Calculated properties

Compound & Symmetry & Case & Theory & Remark & Result & experiment \\
\hline
C$_7$H$_{16}$F$_3$NO$_3$S & P$\bar{1}$ & - & DD-RSH-CAM & - & calculated min. direct gap 11.53 eV & - \\
BiSeBr & P21/m & on the lattice of BiSeI & DFT-LDA & - & calculated min. direct gap 1.603 eV & BiSeBr (Pnma): smallest direct gap = 1.54 eV (film, room-temperature photoluminescence peak) \\
PICl6 & P-421m & at 4 GPa & HSE06+D3 & - & calculated min. direct gap 3.828 eV; median optical excitation energy 9.641 eV & - \\
C$_4$H$_7$I$_2$NS$_2$ & Cc & [010] axis strained uniaxially by +2.4% & DSH+SOC & - & calculated min. direct gap 4.114 eV & - \\
Mg$_4$Sn$_2$S$_3$Te$_3$ & P3m1 & - & r²SCAN & - & calculated min. direct gap 1.092 eV & - \\
Cd3PbS2Te2 & R3m & on the lattice of Cd3HgS2Te2 & r2SCAN+rVV10 & - & calculated min. direct gap 1.085 eV & - \\
AgIn$_2$F$_7$ & R$\bar{3}$m & - & HSE & - & calculated min. direct gap 2.612 eV & - \\
CaZn$_2$O$_3$ & P3m1 & - & GW (G0W0 from PBE) & - & calculated min. direct gap 2.354 eV & - \\
C4H20Cl6Ir2O6 & P-1 & +3% uniaxial strain along [100], other dimensions held & HSE12 & - & calculated min. direct gap 4.306 eV & - \\
CdHgZn$_8$Se$_6$Te$_4$ & C2 & - & SOGGA & - & calculated min. direct gap 0.579 eV & - \\
Sc$_2$CdGeO$_5$ & P3m1 & cell parameters taken from Sc$_2$ZnGeO$_5$ & DFT-LDA & - & calculated min. direct gap 2.110 eV & - \\
SnPtO$_4$ & Cmmm & (100)-plane biaxial strain: +0.75% & HSE & - & calculated min. direct gap 1.441 eV; E$_{strained}$ − E$_{unstrained}$ 2.443 meV/atom; mean biaxial stress (tension positive) 4.495 GPa & - \\
KHgNO$_3$Cl$_2$ & P6$_3$/mmc & - & HSE & - & calculated min. direct gap 5.139 eV & - \\
Au$_2$ScInS$_4$ & P222$_1$ & cell parameters taken from Ag$_2$ScInS$_4$ & optPBE-vdW & - & calculated min. direct gap 1.212 eV & - \\
MgCdZn$_4$S$_6$ & Cm & - & HSE & - & calculated min. direct gap 3.261 eV & - \\
B$_6$NP$_4$As & P3m1 & - & HSE & - & calculated min. direct gap 1.075 eV & - \\
Ba$_3$ZnSe$_4$ & R$\bar{3}$c & [0001] axis strained uniaxially by +1.6% & GW (G0W0 from HSE06) & - & calculated min. direct gap 3.155 eV; median optical excitation energy 6.935 eV & - \\
Sr$_2$TeSe$_2$ & I4/mmm & - & r²SCAN & - & calculated min. direct gap 1.656 eV & - \\
C$_4$Br$_2$F$_6$Te & C2/c & - & CAM-B3LYP+SOC & - & calculated min. direct gap 6.427 eV & - \\
TaMnCoAl & F$\bar{4}$3m & (110)-plane biaxial strain: +1.6% & HSE & - & calculated min. direct gap 1.319 eV; E$_{strained}$ − E$_{unstrained}$ 9.911 meV/atom; mean biaxial stress (tension positive) 7.562 GPa & - \\
zinc-blende GaN & F$\bar{4}$3m & [110] axis strained uniaxially by -0.8% & r²SCAN & - & calculated min. direct gap 2.109 eV & unstrained GaN (zincblende, F-43m): band gap = 3.3 eV (0 K, direct) \\
ScTaN$_2$O & Fmmm & - & HSE & - & calculated min. direct gap 1.857 eV; hole eff. mass (directional harmonic avg.) 0.401 m0 & - \\
orthorhombic Bi$_2$S$_3$ & - & +3% biaxial strain parallel to (100), zero out-of-plane strain & DFT-LDA & - & calculated min. direct gap 1.278 eV & Bi2S3 (Pnma): smallest direct gap = 1.7 eV (electrodeposited film) \\
Cu$_2$CdSiS$_3$Te & Cm & - & LDA+U & - & calculated min. direct gap 1.059 eV & - \\
Pb$_4$Zn$_4$Se$_7$Te & P3m1 & - & HSE & - & calculated min. direct gap 1.119 eV & - \\
C$_{10}$H$_{10}$I$_2$N$_2$Pd & C2/m & - & rVV10 & doubtful: the cell isn't fully relaxed & calculated min. direct gap 1.566 eV & - \\
CO2-III & Cmce & +0.75% biaxial strain in the (010) plane & HSE06+D3 & - & calculated min. direct gap 8.755 eV; E$_{strained}$ − E$_{unstrained}$ -0.091 meV/atom; mean biaxial stress (tension positive) 0.103 GPa & - \\
PbHg$_2$Zn$_3$Se$_6$ & Pmm2 & - & Hartree-Fock & - & calculated min. direct gap 6.900 eV & - \\
Li$_2$InScSSe$_3$ & P1 & - & PBE0 & - & calculated min. direct gap 4.235 eV & - \\
Sb$_2$S$_3$ & R$\bar{3}$c & pressurized to 1.5 GPa & r²SCAN & - & calculated min. direct gap 1.129 eV & Sb2S3 (Pnma) at ambient pressure: smallest direct gap = 1.72 eV (single crystal, direct, optical absorption) \\
2H-YCuO$_2$ & - & (10$\bar{1}$0)-plane biaxial strain: -1.2% & MVS & - & calculated min. direct gap 3.068 eV & - \\
Ca$_3$GeO & Imma & [100] axis strained uniaxially by -1% & HSE & - & calculated min. direct gap 0.587 eV; E$_{strained}$ − E$_{unstrained}$ 0.838 meV/atom; σ (uniaxial, tension positive) -1.287 GPa & unstrained Ca3GeO (Imma): band gap = 0.8 eV (powder, diffuse reflectance) \\